Benchmark for Mg5Si2O8F2 (P21/c)

Volume: calculated: r2SCAN 10.45 Å³/atom; the RPA on the volume (on r²SCAN's orbitals) 10.48 Å³/atom; r²SCAN+rVV10 10.36 Å³/atom | measured: 10.29 Å³/atom (296 K, diffraction)
Density: calculated: r²SCAN+rVV10 3.24 g/cm³; derived from the RPA on the volume (on r²SCAN's orbitals) 3.204 g/cm³; r2SCAN 3.21 g/cm³ | measured: 3.18 g/cm³ (chondrodite, X-ray density); 3.136 g/cm³ (chondrodite, 298 K, X-ray diffraction)